Simulation summary

CaCu₂S₂ (space group Pnnm) | r²SCAN+rVV10 | volume per atom 17.7 Å3/atom
Li₂Cu₂HfSe₄ (space group P222) | PBE | volume per atom 22.7 Å3/atom
GdO(OH) (space group P212121) | r²SCAN | volume per atom 11.2 Å3/atom
GdLuMn₂I (space group P6₃mc) | r²SCAN+rVV10 | volume per atom 23.9 Å3/atom
Y₂Mg₄Ga₂Si (space group Pmc2₁) | r²SCAN | volume per atom 21.4 Å3/atom
TiAsTe (space group Immm) | r²SCAN | volume per atom 20.3 Å3/atom; vs lab value: volume = 20.00 Å³/atom (153 K, diffraction)
Ta₂ReCo (space group Fm-3m), no spin | r²SCAN | volume per atom 15.2 Å3/atom
Rb₂SiBrF₅ (space group I4mm) | r²SCAN+rVV10 | volume per atom 18.6 Å3/atom
TlMn₂CrO₆ (space group P-1) | r²SCAN+rVV10 | volume per atom 12.9 Å3/atom
CsAlTeS (space group Cc) | HSEsol | volume per atom 35.8 Å3/atom
CsMgPdF₅ (space group Pnma) | r²SCAN+rVV10 | volume per atom 15.7 Å3/atom
RaSnSe₂ (space group Pm), no spin | vdW-DF-cx | volume per atom 31.9 Å3/atom
ThCo2Ni3 (space group Cmmm) | r²SCAN | volume per atom 13.9 Å3/atom
YPt4Al4 (space group R-3m) | r²SCAN | volume per atom 17.6 Å3/atom
NaTi2VO6 (space group C2/m) | r²SCAN+U | volume per atom 11.5 Å3/atom
BiFeF₆ (space group R-3) | r²SCAN+U | volume per atom 15.2 Å3/atom
delafossite LuAgO₂ | r²SCAN | volume per atom 15.7 Å3/atom
NaBa2BrF4 (space group P4/mmm) | PBE | volume per atom 23.4 Å3/atom
As (arsenic) (space group Pmma) | r²SCAN | volume per atom 24.4 Å3/atom; vs lab value: As (R-3m): volume = 21.52 Å³/atom (299 K, diffraction)
AgCoF4 (space group Cmmm) | r²SCAN+U | volume per atom 13.8 Å3/atom
TbFe₂H₂ (space group I-4) | PBE | volume per atom 11.0 Å3/atom
V₂SCl₂ (space group R3m) | HSE06 | volume per atom 21.4 Å3/atom
Ni₂SnF₆ (space group P-31m) | r²SCAN+rVV10 | volume per atom 13.5 Å3/atom
Na2Rh2F13 (space group P1) | r²SCAN | volume per atom 14.7 Å3/atom
As₃O₃Br₃ (space group P-31m) | r²SCAN+D4 | volume per atom 26.5 Å3/atom
Ta₄W₄NiSe (space group P4/nmm) | r²SCAN+rVV10 | volume per atom 16.6 Å3/atom
VF₃ (vanadium(III) fluoride) (space group Cmcm) | r²SCAN+U | volume per atom 14.8 Å3/atom; vs lab value: VF3 (R-3c): volume = 12.95 Å³/atom (diffraction)
Rb₃SrCo₄O₈ (space group P-4) | r²SCAN+U | volume per atom 15.4 Å3/atom
half-Heusler TiPtGe | PBEsol | volume per atom 17.3 Å3/atom
(Se7S)(SCl2)(SeCl2) (space group P1) | r²SCAN+rVV10 | volume per atom 27.9 Å3/atom
monoclinic BiVO4 (space group C2/c) | PBE | volume per atom 12.7 Å3/atom; vs lab value: volume = 12.88 Å³/atom (295 K, diffraction)
Ba₂PbTeO₆ (space group R-3) | r²SCAN | volume per atom 16.2 Å3/atom